Computed values

When AlB2As3 [P-6m2] is calculated with PBE+D3(BJ), the volumetric mass density is 4.301 g/cm^3, the mean nearest-neighbour distance is 2.096 Å, the lattice parameter a is 3.389 Å, the c is 21.21 Å and the average As-site bond length (3 nearest neighbors) is 2.158 Å.

Measurements on unstrained Co3O4 (Fd-3m) find a density of 6.07 g/cm³ (288 to 298 K). We ran DFT (PBE) on cobalt(II,III) oxide (Co$_{3}$O$_{4}$) [Fd$\bar{3}$m, no. 227] (-3% biaxial strain in the (001) plane) and found that its volumetric mass density is 6.209 g/cm^3, its mean nearest-neighbour distance is 1.902 Å, its distance from cobalt to the closest atom in its first coordination shell is 1.900 Å, its longest Co bond length in the first coordination shell is 1.938 Å and its (001) out-of-plane strain is 3.253 %.

We ran DFT (PBEsol) on Bi$_{2}$MgSi [P3m1, no. 156] and found that its volumetric mass density is 5.880 g/cm^3, its mean nearest-neighbour distance is 2.697 Å, its lattice parameter a is 4.499 Å, its c is 7.576 Å and its average Mg-site bond length (4 nearest neighbors) is 2.816 Å.

Experimentally, ZnS (P63mc) has a density of 4.09 g/cm³ (wurtzite 2H, X-ray density) and a = 3.82, c = 6.25 Å (wurtzite). When wurtzite ZnS [P63mc] is calculated with DFT (PBEsol), the volumetric mass density is 4.198 g/cm^3, the mean nearest-neighbour distance is 2.321 Å, the lattice parameter a is 3.785 Å, the c is 6.212 Å and the average S-site bond length (4 nearest neighbors) is 2.322 Å.

When Hf$_{4}$PtZn [C2/m, no. 12] is calculated with DFT-LDA, the volumetric mass density is 14.72 g/cm^3, the mean nearest-neighbour distance is 2.816 Å, the lattice parameter a is 11.22 Å, the lattice constant b is 3.209 Å, the c is 6.352 Å and the conventional unit cell angle β is 106.0 deg.

When CSnTlV [P3m1, no. 156] is calculated with DFT (PBE), the volumetric mass density is 7.707 g/cm^3, the mean nearest-neighbour distance is 2.178 Å, the lattice parameter a is 3.459 Å, the c is 8.028 Å and the average Tl-site bond length (3 nearest neighbors) is 2.347 Å.

We ran DFT (PBEsol) on C$_{2}$TaTi [P4/mmm, no. 123] and found that its volumetric mass density is 10.01 g/cm^3, its mean nearest-neighbour distance is 2.180 Å, its lattice parameter a is 3.101 Å, its c is 4.361 Å and its average Ti-site bond length (6 nearest neighbors) is 2.189 Å.

When W2NbReS8 [P3m1] is calculated with PBE+D3(BJ), the volumetric mass density is 7.125 g/cm^3, the mean nearest-neighbour distance is 2.415 Å, the lattice parameter a is 3.199 Å, the c is 23.75 Å and the average Nb-site bond length (6 nearest neighbors) is 2.442 Å.

We ran r2SCAN meta-GGA on B$_{2}$GaInN$_{4}$ [Pm, no. 6] and found that its volumetric mass density is 5.162 g/cm^3, its mean nearest-neighbour distance is 1.620 Å, its lattice parameter a is 5.076 Å, its lattice constant b is 2.759 Å, its c is 6.202 Å and its conventional unit cell angle β is 103.8 deg.

When Cd$_{2}$Cl$_{3}$Cs$_{2}$I$_{3}$ [P$\bar{4}$m2, no. 115] is calculated with DFT (PBE), the volumetric mass density is 4.343 g/cm^3, the mean nearest-neighbour distance is 3.033 Å, the lattice parameter a is 5.714 Å, the c is 11.45 Å and the average Cd-site bond length (6 nearest neighbors) is 2.862 Å.

In experiments on Ta5Si3 (P63/mcm), the density is 13.06 g/cm³ (hexagonal, theoretical density) and a = 7.469 Å. When hexagonal Ta5Si3 [P63/mcm] is calculated with DFT (PBE), the volumetric mass density is 12.72 g/cm^3, the mean nearest-neighbour distance is 2.610 Å, the lattice parameter a is 7.520 Å, the c is 5.271 Å and the first-shell ⟨d⟩ at the Ta site is 2.939 Å.

When GaIn$_{2}$Sb$_{5}$V$_{2}$ [Imm2, no. 44] is calculated with DFT (PBE), the volumetric mass density is 5.167 g/cm^3, the mean nearest-neighbour distance is 2.717 Å, the lattice parameter a is 4.540 Å, the lattice constant b is 22.62 Å, the c is 6.321 Å and the average V-site bond length (4 nearest neighbors) is 2.683 Å.

We ran DFT (PBEsol) on HfO$_{8}$Sn$_{3}$ [Cmmm, no. 65] and found that its volumetric mass density is 7.471 g/cm^3, its mean nearest-neighbour distance is 2.068 Å, its lattice parameter a is 6.759 Å, its lattice constant b is 6.780 Å, its c is 6.428 Å and its average Sn-site bond length (6 nearest neighbors) is 2.075 Å.

Measurements on Ti3In (P63/mmc) find a = 5.92 Å (D0_19 (Ni3Sn type), 298 K, X-ray diffraction). We ran r2SCAN meta-GGA on D019 Ti3In [P63/mmc] and found that its volumetric mass density is 5.957 g/cm^3, its mean nearest-neighbour distance is 2.929 Å, its lattice parameter a is 5.904 Å, its c is 4.773 Å and its average In-site bond length (12 nearest neighbors) is 2.946 Å.

In experiments on unstrained Fe3O4 (Fd-3m), the density is 5.18 g/cm³ (298 K). We ran DFT (PBEsol) on Fe3O4 [Fd-3m] (-0.8% biaxial strain in the (110) plane) (remark: not the ground state) and found that its volumetric mass density is 5.890 g/cm^3, its mean nearest-neighbour distance is 1.909 Å, its distance from oxygen to the closest atom in its first coordination shell is 1.901 Å, its longest O bond length in the first coordination shell is 1.927 Å and its (110) out-of-plane strain is 1.246 %.

When F$_{2}$K$_{4}$Se$_{2}$Sr [P4/mmm, no. 123] is calculated with PBE+D3(BJ), the volumetric mass density is 2.253 g/cm^3, the mean nearest-neighbour distance is 2.759 Å, the lattice parameter a is 4.695 Å, the c is 14.71 Å and the average K-site bond length (2 nearest neighbors) is 2.509 Å.

When Mo$_{2}$Ta [P$\bar{3}$m1, no. 164] is calculated with DFT (PBE), the volumetric mass density is 12.50 g/cm^3, the mean nearest-neighbour distance is 2.759 Å, the lattice parameter a is 4.511 Å, the c is 2.810 Å and the average Ta-site bond length (8 nearest neighbors) is 2.785 Å.

We ran DFT (PBEsol) on SeTe$_{2}$Zn$_{3}$ [P3m1, no. 156] and found that its volumetric mass density is 5.639 g/cm^3, its mean nearest-neighbour distance is 2.531 Å, its lattice parameter a is 4.193 Å, its c is 20.51 Å and its average Zn-site bond length (4 nearest neighbors) is 2.568 Å.

When NbPtAl2 [Pmc21] is calculated with DFT (PBEsol), the volumetric mass density is 9.115 g/cm^3, the mean nearest-neighbour distance is 2.712 Å, the lattice parameter a is 4.530 Å, the lattice constant b is 5.688 Å, the c is 4.835 Å and the average Nb-site bond length (12 nearest neighbors) is 2.815 Å.

In experiments on CdS (P63mc), the density is 4.82 g/cm³ (300 K) and a = 4.14, c = 6.72 Å (wurtzite, 298 K). When hexagonal cadmium sulfide is calculated with r2SCAN meta-GGA, the volumetric mass density is 4.709 g/cm^3, the lattice parameter a is 4.168 Å, the c is 6.773 Å and the average Cd-site bond length (4 nearest neighbors) is 2.548 Å.

We ran DFT (PBEsol) on RbOs2C6 [Fd-3m] and found that its volumetric mass density is 5.200 g/cm^3, its mean nearest-neighbour distance is 2.197 Å, its lattice parameter a is 11.12 Å and its average C-site bond length (2 nearest neighbors) is 1.979 Å.

We ran rev-vdW-DF2 on MoSe$_{6}$Te$_{2}$V$_{3}$ [Pm, no. 6] and found that its volumetric mass density is 6.332 g/cm^3, its mean nearest-neighbour distance is 2.527 Å, its lattice parameter a is 5.855 Å, its lattice constant b is 3.376 Å, its c is 12.97 Å and its conventional unit cell angle β is 90.35 deg.

We ran r2SCAN meta-GGA on Bi$_{2}$In$_{2}$Pd$_{3}$ [C2/m, no. 12] and found that its volumetric mass density is 10.38 g/cm^3, its mean nearest-neighbour distance is 2.786 Å, its lattice parameter a is 12.97 Å, its lattice constant b is 4.421 Å, its c is 5.627 Å and its conventional unit cell angle β is 106.5 deg.

When AlGaO$_{6}$Zn$_{3}$ [R3m, no. 160] is calculated with DFT (PBE), the volumetric mass density is 5.242 g/cm^3, the mean nearest-neighbour distance is 1.957 Å, the lattice parameter a is 3.190 Å, the c is 41.93 Å and the average Al-site bond length (3 nearest neighbors) is 1.842 Å.

We ran DFT (PBE) on GePtTa [P4/nmm, no. 129] and found that its volumetric mass density is 14.27 g/cm^3, its mean nearest-neighbour distance is 2.638 Å, its lattice parameter a is 3.956 Å, its c is 6.675 Å and its average Pt-site bond length (9 nearest neighbors) is 2.775 Å.

We ran r2SCAN meta-GGA on CdN$_{2}$Si [P$\bar{6}$m2, no. 187] and found that its volumetric mass density is 5.496 g/cm^3, its mean nearest-neighbour distance is 2.118 Å, its lattice parameter a is 3.668 Å, its c is 4.370 Å and its average Cd-site bond length (5 nearest neighbors) is 2.145 Å.

When GaIn$_{3}$N$_{4}$ [P3m1, no. 156] is calculated with DFT (PBEsol), the volumetric mass density is 6.747 g/cm^3, the mean nearest-neighbour distance is 2.072 Å, the lattice parameter a is 3.448 Å, the c is 11.24 Å and the average In-site bond length (4 nearest neighbors) is 2.138 Å.

We ran DFT (PBE) on Al$_{3}$Cu$_{3}$Pt$_{2}$ [P$\bar{6}$m2, no. 187] and found that its volumetric mass density is 9.086 g/cm^3, its mean nearest-neighbour distance is 2.501 Å, its lattice parameter a is 4.231 Å, its c is 7.800 Å and its average Pt-site bond length (11 nearest neighbors) is 2.650 Å.

When Pb2BiTaO6 [P4/mmm] is calculated with DFT (PBEsol), the volumetric mass density is 9.969 g/cm^3, the mean nearest-neighbour distance is 2.222 Å, the lattice parameter a is 4.210 Å, the c is 8.461 Å and the average Ta-site bond length (2 nearest neighbors) is 1.925 Å.

When Hf$_{3}$MoN$_{2}$ [Cc, no. 9] is calculated with DFT (PBE), the volumetric mass density is 12.65 g/cm^3, the mean nearest-neighbour distance is 2.187 Å, the lattice parameter a is 6.218 Å, the lattice constant b is 11.09 Å, the c is 5.887 Å and the conventional unit cell angle β is 121.5 deg.

We ran r2SCAN meta-GGA on AgBr$_{4}$Cu$_{3}$ [P$\bar{4}$3m, no. 215] and found that its volumetric mass density is 5.262 g/cm^3, its mean nearest-neighbour distance is 2.489 Å, its lattice parameter a is 5.799 Å and its average Br-site bond length (4 nearest neighbors) is 2.515 Å.

We ran DFT (PBE) on CdCu$_{2}$O$_{3}$ [I$\bar{4}$m2, no. 119] and found that its volumetric mass density is 6.236 g/cm^3, its mean nearest-neighbour distance is 2.029 Å, its lattice parameter a is 3.656 Å, its c is 11.45 Å and its average Cu-site bond length (4 nearest neighbors) is 1.990 Å.